Computed values

compound; symmetry; system; lab value; functional; remark; result
calcite-type zinc carbonate; -; under biaxial strain of -3% in the (10-10) plane; unstrained ZnCO3 (R-3c): volume 9.39 Å³/atom (diffraction); PET-OMat-S (machine-learned potential); -; volume 9.5 Å³/atom
NaLaHf2O6; P4/mmm; at 9 GPa; -; MACE-MPA-0 (machine-learned potential); -; volume 13.2 Å³/atom
PtPd3Si4 (platinum palladium silicide); Pm, No. 6; -; -; GGA-PBE; -; "density 8.591 g/cm³; mean distance to the nearest neighbour 2.450 Å; lattice constant a 5.613 Å; lattice constant b 3.530 Å; lattice constant c 6.113 Å; β of the conventional cell 90.02 °"
Ga2SeS; -; two-dimensional (2D) nanosheet, +1.5% equibiaxial in-plane strain; -; GGA-PBE; -; computed smallest direct gap 1.830 eV
anatase hafnium oxide; -; -; HfO2 (P21/c): volume 11.53 Å³/atom (diffraction); GGA-PBE; -; volume 14.3 Å³/atom
TiO2(B); C2/m; -; TiO2 (rutile, P42/mnm): bulk modulus 222 GPa (298 K); GFN1-xTB (tight binding); -; bulk modulus 142 GPa
ScGaAl2O6 (scandium gallium aluminum oxide); R3, No. 146; under biaxial strain of +4.5% in the (0001) plane; -; GGA-PBE; -; "energy relative to the unstrained cell 50.54 meV/atom; mean in-plane stress, positive in tension 17.48 GPa"
InGaPAs; R3m, No. 160; -; -; GFN1-xTB (tight binding); without LO-TO splitting; highest zone-center phonon frequency 319 cm-1
Ti3NbN4; P4/mmm; -1.2% uniaxial strain along [110]; -; GGA-PBE; -; volume 9.9 Å³/atom
HfZrTi2O8 (hafnium zirconium titanium oxide); Imm2, No. 44; under biaxial strain of +1.6% in the (001) plane; -; GGA-PBEsol; -; "lattice constant a 6.773 Å; lattice constant b 6.786 Å; lattice constant c 6.116 Å; density 5.830 g/cm³; mean distance to the nearest neighbour 1.969 Å; shortest distance from Hf to its first shell of neighbours 2.072 Å"
LiNbS3 (lithium niobium sulfide); P4mm, No. 99; -; -; GGA-PBEsol; -; "density 2.700 g/cm³; mean distance to the nearest neighbour 2.327 Å; lattice constant a 4.693 Å; lattice constant c 5.474 Å; mean distance from the S site to its first shell of neighbours 2.417 Å"
SnPb3S4 (tin lead sulfide); Pm, No. 6; -; -; LDA; -; formation energy -0.67 eV/atom
Sr4Fe4O11 (strontium iron oxide); Cmmm, No. 65; -; ordered moment 3.55 μB (orthorhombic oxygen-vacancy-ordered perovskite, powder, for Fe, neutron diffraction); HSE; -; largest spin moment on one atom 4.129 μB
Cd3SSeTe; Cm, No. 8; 57% unlike-species pairs, Cm ordering; -; PET-OMAD-S+D3(BJ) (machine-learned potential); -; energy relative to the Cm order with 71% unlike pairs 4.165 meV/atom
Li2BiNbO6 (lithium bismuth niobium oxide); R-3, No. 148; -; -; PET-MAD-S 1.6 (machine-learned potential); -; volume 11.1 Å³/atom
tungsten ditelluride; -; two-dimensional (2D) nanosheet, +2% equibiaxial in-plane strain; -; GGA-PBE; -; work function 4.46 eV
Sn2Si2CGe3; Amm2, No. 38; +1% [010] uniaxial strain; -; SevenNet-l3i5 (machine-learned potential); doubtful: it relaxed to a cell whose proportions differ from the given one's by over 8%; volume 22.1 Å³/atom
Mn2SbO6; P42/mnm; -; -; PBE+U; -; largest spin moment on one atom 3.640 μB
HfZr2TiO8 (hafnium zirconium titanium oxide); P-4m2, No. 115; at 16 GPa; -; GGA-PBEsol; -; computed smallest direct gap 2.325 eV
LaNaOS; P4/nmm, No. 129; -; -; MACE-MPA-0 (machine-learned potential); without LO-TO splitting; highest zone-center phonon frequency 484 cm-1
HfZrS2Se2; P1, No. 1; 67% unlike-species pairs, P1 ordering; -; r²SCAN; -; computed band gap 2.12 eV
Cu3Bi; Fm-3m; -; -; PET-OMat-S (machine-learned potential); -; lowest optical phonon at the zone centre (negative if imaginary) 74.86 cm⁻¹
PNbO4; Cmmm, No. 65; -; -; LDA; -; volume 9.2 Å³/atom
GaB3N3As; Pmm2, No. 25; at 2 GPa; -; rev-vdW-DF2; -; "lattice constant a 2.848 Å; lattice constant b 6.342 Å; lattice constant c 5.143 Å; density 3.916 g/cm³; mean distance to the nearest neighbour 1.563 Å; mean distance from the As site to its 3 nearest neighbours 1.877 Å"